Calculated properties

When MnSeO4 in Pmn21 is calculated with r²SCAN+U, the gap slope with pressure is -39.7 meV/GPa, the calculated gap slope with log volume is 2.70 eV, the calculated least direct gap slope with log volume is 2.31 eV, the log moment slope with log volume is 0.04 and the hydrostatic bulk modulus is 68.0 GPa.

We ran r²SCAN+rVV10 on AuAlSe2 in Ibam and found that its gap slope with pressure is -137 meV/GPa, its calculated gap slope with log volume is 3.35 eV, its calculated least direct gap slope with log volume is 3.48 eV and its hydrostatic bulk modulus is 24.4 GPa.

When BLiO8S2 in Pc is calculated with DFT-r2SCAN, the gap slope with pressure is 42.9 meV/GPa, the calculated gap slope with log volume is -1.34 eV, the calculated least direct gap slope with log volume is -1.49 eV and the hydrostatic bulk modulus is 31.2 GPa.

We ran DFT-r2SCAN on K2NiF4-type potassium tetrafluorozincate and found that its gap slope with pressure is 20.1 meV/GPa, its calculated gap slope with log volume is -1.06 eV, its calculated least direct gap slope with log volume is -3.70 eV and its hydrostatic bulk modulus is 53.0 GPa.

We ran DFT-r2SCAN on Ca2LaRuO6 in P21/c and found that its gap slope with pressure is -7.9 meV/GPa, its calculated gap slope with log volume is 1.05 eV, its calculated least direct gap slope with log volume is 1.05 eV, its log moment slope with log volume is 0.09 and its hydrostatic bulk modulus is 132 GPa.

We ran r²SCAN+U on CrLa2MnO6 in P2_1/c and found that its gap slope with pressure is -7.2 meV/GPa, its calculated gap slope with log volume is 1.22 eV, its calculated least direct gap slope with log volume is 0.30 eV, its log moment slope with log volume is 0.22 and its hydrostatic bulk modulus is 169 GPa.

We ran DFT-r2SCAN on AlHSiSr in P3m1 and found that its gap slope with pressure is -23.7 meV/GPa, its calculated gap slope with log volume is 1.23 eV, its calculated least direct gap slope with log volume is -0.85 eV and its hydrostatic bulk modulus is 51.8 GPa.

When Ba2O5Te in C2/c is calculated with DFT-r2SCAN, the gap slope with pressure is 65.2 meV/GPa, the calculated gap slope with log volume is -5.98 eV, the calculated least direct gap slope with log volume is -5.98 eV and the hydrostatic bulk modulus is 91.8 GPa.

We ran r²SCAN+rVV10 on C7H5CuN6S in P21/c and found that its gap slope with pressure is -0.2 meV/GPa, its calculated gap slope with log volume is 0.00 eV, its calculated least direct gap slope with log volume is -0.30 eV and its hydrostatic bulk modulus is 17.3 GPa.

We ran DFT-r2SCAN on AgAsCaO4 in Cmcm and found that its gap slope with pressure is 3.6 meV/GPa, its calculated gap slope with log volume is -0.34 eV, its calculated least direct gap slope with log volume is -1.19 eV and its hydrostatic bulk modulus is 95.4 GPa.

We ran r²SCAN+U on Fe2O12Se4Zn in Pc and found that its gap slope with pressure is 0.7 meV/GPa, its calculated gap slope with log volume is -0.04 eV, its calculated least direct gap slope with log volume is -0.01 eV, its log moment slope with log volume is 0.00 and its hydrostatic bulk modulus is 52.8 GPa.

When CrPS2Se2 in C2/m is calculated with r²SCAN+rVV10, the gap slope with pressure is -23.0 meV/GPa, the calculated gap slope with log volume is 0.59 eV, the calculated least direct gap slope with log volume is 0.59 eV, the log moment slope with log volume is 0.16 and the hydrostatic bulk modulus is 25.6 GPa.

When NaAu(CN3S2)2·3H2O in P-1 is calculated with r²SCAN+rVV10, the gap slope with pressure is -118 meV/GPa, the calculated gap slope with log volume is 2.03 eV and the hydrostatic bulk modulus is 17.3 GPa.

We ran r²SCAN+rVV10 on C12H14CuN4O4 in P2_1 and found that its gap slope with pressure is -53.0 meV/GPa, its calculated gap slope with log volume is 0.57 eV, its calculated least direct gap slope with log volume is 2.15 eV and its hydrostatic bulk modulus is 10.7 GPa.

When rhombohedral antimony selenide in R-3m is calculated with r²SCAN+rVV10, the gap slope with pressure is -156 meV/GPa, the calculated gap slope with log volume is 4.92 eV, the calculated least direct gap slope with log volume is 4.92 eV and the hydrostatic bulk modulus is 31.6 GPa. Measurements on Sb2Se3 (Pnma) find a pressure slope of the gap of -140 meV/GPa and a bulk modulus of 30 GPa (powder, pressure-volume equation of state).

When alpha-As2BaZn2 in Pnma is calculated with DFT-r2SCAN, the gap slope with pressure is -36.7 meV/GPa, the calculated gap slope with log volume is 2.16 eV, the calculated least direct gap slope with log volume is 2.16 eV and the hydrostatic bulk modulus is 58.8 GPa.